DFT results

## Pt4NbZr (C2/m, No. 12)
DFT (r2SCAN) results
V/N: 16.9 Å3/atom

## Ag3CuCa4 (Pmm2, No. 25)
DFT (r2SCAN) results
V/N: 26.1 Å3/atom

## GaCl2F (Pnna)
r2SCAN+rVV10 results
V/N: 24.0 Å3/atom

## Pa2NiLiS5 (Cmc21, No. 36)
DFT (r2SCAN) results
V/N: 18.4 Å3/atom

## Ga4Ni2CoY (R-3m, No. 166)
DFT (r2SCAN) results
V/N: 15.1 Å3/atom

## AuPd7As2 (I4/mmm, No. 139)
DFT (r2SCAN) results
V/N: 16.2 Å3/atom

## FePdSb4 (P2/m)
DFT (r2SCAN) results
V/N: 22.1 Å3/atom

## Rh5TiHf2 (Pbam, No. 55)
DFT (r2SCAN) results
V/N: 15.5 Å3/atom

## Ga2CoLa8 (C2/m, No. 12)
DFT (r2SCAN) results
V/N: 29.9 Å3/atom

## GaSc (Cmcm, No. 63)
DFT (r2SCAN) results
V/N: 19.9 Å3/atom
lab value: volume 19.98 Å³/atom (diffraction)

## Zn3Nb2Ti3 (Immm, No. 71)
DFT (r2SCAN) results
V/N: 16.2 Å3/atom

## ICl2 (P1)
r2SCAN+rVV10 results
V/N: 34.1 Å3/atom

## NpMnTlSe3 (P21/m, No. 11)
r2SCAN+rVV10 results
V/N: 29.3 Å3/atom

## Ta6Mo5Cr (Immm)
DFT (r2SCAN) results
V/N: 16.5 Å3/atom

## Ni2HoP2 (I4/mmm, No. 139)
DFT (r2SCAN) results
V/N: 13.7 Å3/atom
lab value: volume 13.83 Å³/atom (diffraction)

## VTe4Br (C2/c, No. 15)
r2SCAN+rVV10 results
V/N: 29.2 Å3/atom

## Zn5NiHf (P4/mmm, No. 123)
DFT (r2SCAN) results
V/N: 15.3 Å3/atom

## AgK6F12 (R-3, No. 148)
DFT (r2SCAN) results
V/N: 18.9 Å3/atom

## ordered Ti2In0.5Ga2.5 (P4/m, No. 83)
DFT (r2SCAN) results
V/N: 16.2 Å3/atom

## ordered RhGe0.5Si0.5 (Pmn21, No. 31)
DFT (r2SCAN) results
V/N: 14.3 Å3/atom

## SnRh2U2 (P4/mbm, No. 127)
DFT (r2SCAN) results
V/N: 21.1 Å3/atom

## NH4B6PO10(OH)4·H2O (P-1, No. 2)
r2SCAN+rVV10 results
V/N: 9.1 Å3/atom
lab value: volume 9.69 Å³/atom (295 K, diffraction)

## NpSc2Cs3Se6 (C2/m, No. 12)
r2SCAN+rVV10 results
V/N: 30.5 Å3/atom

## GdCu3Fe4O12 (Im-3)
r2SCAN+U results
V/N: 10.1 Å3/atom
lab value: volume 9.85 Å³/atom (300 K, diffraction)

## quadruple perovskite SmCu3Mn4O12 (Im-3)
r2SCAN+U results
V/N: 9.6 Å3/atom

## PuNpK2Se4 (P2/m, No. 10)
r2SCAN+rVV10 results
V/N: 30.1 Å3/atom

## C14H20N2O3 (C2, No. 5)
r2SCAN+rVV10 results
V/N: 8.0 Å3/atom

## Ir8Fe3 (C2/m, No. 12)
DFT (r2SCAN) results
V/N: 13.7 Å3/atom

## Sr2CaZn2 (P4/mbm)
DFT (r2SCAN) results
V/N: 33.3 Å3/atom

## NiCeNaF6 (P-31c, No. 163)
r2SCAN+U results
V/N: 14.2 Å3/atom

## SnMnCa (P4/nmm, No. 129)
DFT (r2SCAN) results
V/N: 25.1 Å3/atom
lab value: volume 25.13 Å³/atom (diffraction)

## Cu2Co2Ca3P4 (P-3m1, No. 164)
DFT (r2SCAN) results
V/N: 17.3 Å3/atom